DFT results

Formula & Symmetry & Case & Method & Remark & Result & measured \\
\hline
Mg2SiO4 & Cmc21 & +1.2% biaxial strain in the (001) plane & GGA-PBEsol & without LO-TO splitting & highest-frequency Γ mode without LO–TO splitting 874 cm-1 & unstrained Mg2SiO4 (Fd-3m): highest zone-centre phonon = 834 cm⁻¹ (Raman) \\
Zn$_2$Si$_2$PSb$_3$ & C2, No. 5 & - & GGA-PBEsol & - & lowest ω$_{opt}$(Γ) (< 0 if imaginary) 59.49 cm-1 & - \\
ZrAg2In & P2/m & - & DFT-LDA & doubtful: it includes the strain energy of another functional's geometry & ΔH$_f$ -0.13 eV per atom & - \\
ScPd4AlGa2 & P4/mmm & - & MACE-MPA-0 (machine-learned potential) & doubtful: it relaxed to a cell whose proportions differ from the given one's by over 8% & lowest ω$_{opt}$(Γ) (< 0 if imaginary) 74.73 cm-1 & - \\
c-Zr3N4 & I-43d & - & HSE06 hybrid DFT & - & lowest ω$_{opt}$(Γ) (< 0 if imaginary) 131.8 cm-1 & - \\
SrPbHf2O6 & Imm2 & -2% uniaxial strain along [001] & r2SCAN meta-GGA & - & E$_{strained}$ − E$_{unstrained}$ 4.060 meV per atom; uniaxial stress σ (positive in tension) -4.720 GPa & - \\
CaIn$_3$ & Pm$\bar{3}$m, No. 221 & - & DFT-LDA & without LO-TO splitting & highest-frequency Γ mode without LO–TO splitting 189 cm-1 & - \\
CaAg$_2$Se$_2$ & P$\bar{3}$m1, No. 164 & - & GGA-PBEsol & - & hole conductivity effective mass (directional harmonic mean) 0.195 m_e; G$_{Hill}$ 24.19 GPa; Young's modulus E in the Hill approximation 64.08 GPa; elastic stiffness c11 96.44 GPa; elastic stiffness c12 48.13 GPa & - \\
AuAlTe$_2$ & R$\bar{3}$m, No. 166 & - & SCAN & - & calculated minimum vertical band gap 1.100 eV & - \\
BaCaNi & P2$_1$/m, No. 11 & +2% uniaxial strain along [100] & SevenNet-0 (machine-learned potential) & doubtful: it relaxed to a cell whose proportions differ from the given one's by over 8% & E$_{strained}$ − E$_{unstrained}$ 0.679 meV per atom; uniaxial stress σ (positive in tension) 0.314 GPa & - \\
Cd$_5$Hg$_3$S$_8$ & P3m1, No. 156 & -2% biaxial strain in the (0001) plane & vdW-DF3-opt2 & doubtful: the gap is so narrow that the bands may be crossed or inverted & calculated bandgap 0.14 eV & - \\
ScAgSnS$_3$ & Cmc2$_1$, No. 36 & - & r2SCAN meta-GGA & - & hole conductivity effective mass (directional harmonic mean) 0.622 m_e; maximum phonon frequency at Γ (simulation cell) 348.0 cm-1 & - \\